Simulation summary

formula & symmetry & system & method & remark & result & measured \\
\hline
cubic Laves phase Co$_{2}$Y & Fd$\bar{3}$m & - & r2SCAN meta-GGA & - & electronic DOS in a window of about ±0.2 eV centered on the Fermi energy 0.964 states/eV per atom; spin polarization near E$_{F}$ -71.14 %; largest atomic spin magnetic moment 1.397 μ_B & - \\
AlGa$_{4}$N$_{2}$As$_{3}$ & R3m & - & r2SCAN meta-GGA & - & electronic DOS in a window of about ±0.2 eV centered on the Fermi energy 0.059 states/eV per atom & - \\
Ga$_{3}$CuBa & I4mm & +0.8% biaxial strain in the (001) plane & TASK & - & electronic DOS in a window of about ±0.2 eV centered on the Fermi energy 0.360 states/eV per atom & - \\
Sn$_{2}$BiAuCu & P3m1 & - & HSE06 hybrid DFT & - & electronic DOS in a window of about ±0.2 eV centered on the Fermi energy 0.382 states/eV per atom & - \\
L10 PtCo & P4/mmm & -2.25% biaxial strain in the (001) plane, other dimensions held & HSE06 hybrid DFT & - & electronic DOS in a window of about ±0.2 eV centered on the Fermi energy 0.378 states/eV per atom; spin polarization near E$_{F}$ -43.65 %; largest atomic spin magnetic moment 2.249 μ_B & PtCo (P4/mmm): ordered moment = 1.7 μB (for Co, on a powder) \\
Co2CuAl & P4/mmm & - & rev-vdW-DF2 & - & electronic DOS in a window of about ±0.2 eV centered on the Fermi energy 1.142 states/eV per atom; mean Fermi speed 2.133 10⁵ m/s; spin polarization near E$_{F}$ -69.36 %; largest atomic spin magnetic moment 0.925 μ_B & - \\
VZrHfSe$_{6}$ & R3 & on the lattice of HfZrVS6 & vdW-DF-C09 & - & electronic DOS in a window of about ±0.2 eV centered on the Fermi energy 0.476 states/eV per atom; spin polarization near E$_{F}$ 77.12 %; largest atomic spin magnetic moment 1.316 μ_B & - \\
AuNiSn & P-62m & - & HSE06 hybrid DFT & - & electronic DOS in a window of about ±0.2 eV centered on the Fermi energy 0.403 states/eV per atom & - \\
Mn$_{4}$ZrHf & F$\bar{4}$3m & spins up-up-down-down & r2SCAN meta-GGA & - & electronic DOS in a window of about ±0.2 eV centered on the Fermi energy 0.769 states/eV per atom & - \\
Sr2ZrTaO6 & Fm-3m & on the lattice of Ba2ZrTaO6 & HSE06 hybrid DFT & - & electronic DOS in a window of about ±0.2 eV centered on the Fermi energy 0.185 states/eV per atom; Hill-averaged shear modulus G$_{H}$ 76.26 GPa; E$_{VRH}$ 196.1 GPa; elastic tensor component C$_{11}$ 309.8 GPa; elastic tensor component C$_{12}$ 74.10 GPa; elastic tensor component C$_{44}$ 56.59 GPa & - \\
GaNb$_{2}$C & R$\bar{3}$m & on the lattice of V2GaC & r2SCAN meta-GGA & - & electronic DOS in a window of about ±0.2 eV centered on the Fermi energy 0.349 states/eV per atom; mean Fermi speed 6.286 10⁵ m/s & - \\
ZnCu$_{3}$Ni$_{4}$ & I4/mmm & -0.8% biaxial strain in the (100) plane & r2SCAN meta-GGA & doubtful: the average over energy may be far from the value at the Fermi level itself, and can even change the other way & electronic DOS in a window of about ±0.2 eV centered on the Fermi energy 1.144 states/eV per atom & - \\
Cu$_{2}$Te$_{3}$ & R$\bar{3}$m & - & rVV10 & - & electronic DOS in a window of about ±0.2 eV centered on the Fermi energy 0.608 states/eV per atom & - \\
Ir$_{2}$YSi$_{2}$ & P4/nmm & -1.2% uniaxial strain along [001] & revTPSS & - & electronic DOS in a window of about ±0.2 eV centered on the Fermi energy 0.487 states/eV per atom & - \\
InTi$_{4}$N$_{2}$S & P$\bar{6}$m2 & - & vdW-DF-cx & - & electronic DOS in a window of about ±0.2 eV centered on the Fermi energy 0.526 states/eV per atom & - \\
Cu$_{7}$Si$_{2}$ & P$\bar{3}$m1 & at 12 GPa & r2SCAN meta-GGA & - & electronic DOS in a window of about ±0.2 eV centered on the Fermi energy 0.218 states/eV per atom & - \\
Al$_{4}$CuCoW$_{2}$ & R$\bar{3}$m & - & DFT (PBEsol) & - & electronic DOS in a window of about ±0.2 eV centered on the Fermi energy 0.774 states/eV per atom & - \\
Sn$_{4}$GeSiC$_{2}$ & Pm & at 2 GPa & r2SCAN meta-GGA & - & electronic DOS in a window of about ±0.2 eV centered on the Fermi energy 0.186 states/eV per atom & - \\
MgAu$_{3}$ & I4/mmm & +2% uniaxial strain along [001] & DFT (PBEsol) & - & electronic DOS in a window of about ±0.2 eV centered on the Fermi energy 0.305 states/eV per atom; mean Fermi speed 10.94 10⁵ m/s; energy relative to the unstrained structure 1.274 meV per atom; tension-positive uniaxial stress 1.280 GPa & - \\
Ni$_{2}$MnMo & I4/mmm & - & PBEsol+SOC & - & electronic DOS in a window of about ±0.2 eV centered on the Fermi energy 0.817 states/eV per atom; largest atomic spin magnetic moment 2.227 μ_B; max. abs. orbital moment on a single atom 0.017 μ_B & - \\
Al$_{3}$CoNb$_{2}$ & Cmmm & - & SOGGA11 & - & electronic DOS in a window of about ±0.2 eV centered on the Fermi energy 0.703 states/eV per atom; spin polarization near E$_{F}$ -28.98 %; largest atomic spin magnetic moment 0.642 μ_B & - \\
Ga4AsBi3 & R3m & - & r2SCAN meta-GGA & - & electronic DOS in a window of about ±0.2 eV centered on the Fermi energy 0.077 states/eV per atom & - \\
Pd2MnGa & Fm-3m & at 5 GPa & DFT (PBEsol) & - & electronic DOS in a window of about ±0.2 eV centered on the Fermi energy 0.475 states/eV per atom; mean Fermi speed 6.490 10⁵ m/s; spin polarization near E$_{F}$ -20.64 %; largest atomic spin magnetic moment 3.696 μ_B & - \\
Zn$_{2}$AuBaSi & I4mm & - & r2SCAN+rVV10 & - & electronic DOS in a window of about ±0.2 eV centered on the Fermi energy 0.347 states/eV per atom & - \\
Ru7Ir & P4/mmm & - & DFT-LDA & - & electronic DOS in a window of about ±0.2 eV centered on the Fermi energy 1.868 states/eV per atom; spin polarization near E$_{F}$ -1.77 %; largest atomic spin magnetic moment 0.401 μ_B & - \\
Pd$_{3}$FeTi$_{4}$ & P4/mmm & - & vdW-DF & - & electronic DOS in a window of about ±0.2 eV centered on the Fermi energy 1.064 states/eV per atom & - \\
VTiCSi & P$\bar{3}$m1 & -1.6% uniaxial strain along [0001] & r2SCAN meta-GGA & - & electronic DOS in a window of about ±0.2 eV centered on the Fermi energy 0.428 states/eV per atom; energy relative to the unstrained structure 2.685 meV per atom; tension-positive uniaxial stress -4.761 GPa & - \\
Nb$_{2}$ScKO$_{6}$ & I$\bar{4}$2m & - & DFT (PBEsol) & - & electronic DOS in a window of about ±0.2 eV centered on the Fermi energy 0.602 states/eV per atom & - \\
InIr$_{2}$Nb$_{2}$ & P4/mbm & - & r2SCAN meta-GGA & - & electronic DOS in a window of about ±0.2 eV centered on the Fermi energy 0.530 states/eV per atom & - \\
GaYIn & P$\bar{6}$2m & - & r2SCAN meta-GGA & - & electronic DOS in a window of about ±0.2 eV centered on the Fermi energy 0.599 states/eV per atom & - \\
Mo$_{2}$Ti$_{3}$HfGe$_{4}$ & Amm2 & - & r2SCAN meta-GGA & - & electronic DOS in a window of about ±0.2 eV centered on the Fermi energy 0.334 states/eV per atom & - \\
LiCo$_{2}$Si & Fm$\bar{3}$m & - & PBEsol+SOC & - & electronic DOS in a window of about ±0.2 eV centered on the Fermi energy 0.602 states/eV per atom & - \\